We ran DFT-r2SCAN on Na1 O3 Os1 (R-3c) and found that its maximum on-site magnetic moment is 1.02 μ_B, its spontaneous magnetization is 0.00 T and its E(lowest non-FM order) − E(FM) is -213 meV per magnetic atom. As measured, Na1 O3 Os1 (perovskite, Pnma) has an ordered moment of 1 μB (for Os).
We ran DFT-r2SCAN on Ca1 O3 Re1 (P21/m) and found that its volume is 11.2 Å3/atom.
We ran DFT-PBE on Gd1 Mg8 (P-3m1) and found that its shear modulus is 15 GPa and its Young's modulus is 39 GPa.
When LaCrTeO6 (P-31c) is calculated with PBEsol+DMFT at 600 K, paramagnetic, the largest instantaneous local magnetic moment along one axis from DMFT is 3.07 μ_B, the max. long-lived local moment mz (DMFT, PM phase) is 2.9 μ_B and the paramagnetic DFT+DMFT gap is 3.1 eV.